Simulation summary

Compound; Symmetry; Theory; Formation energy from the elements [eV/atom]; observed
SrAl2As2 (strontium aluminum arsenide); P63/mmc, hexagonal; r2SCAN; -0.82; -
CaTa6O12 (calcium tantalum oxide); Imm2, orthorhombic; r2SCAN; -2.97; -
CuHg2AlS4 (copper mercury aluminum sulfide); I-4, tetragonal; r2SCAN; -0.59; -
Zr2BeBN; R-3m; r2SCAN; -1.20; -
layered perovskite Sr2RuO4; I4/mmm, tetragonal; r2SCAN; -2.35; -
Rb4Bi4O11F; I4/mmm; r²SCAN+rVV10; -1.42; -
AtI; Cmc21, orthorhombic; r²SCAN+D4; 0.05; -
antifluorite Mg2Ge; Fm-3m, cubic; HSE06; -0.32; formation enthalpy -103 kJ/mol, or -0.355 eV/atom (least negative of the published measurements)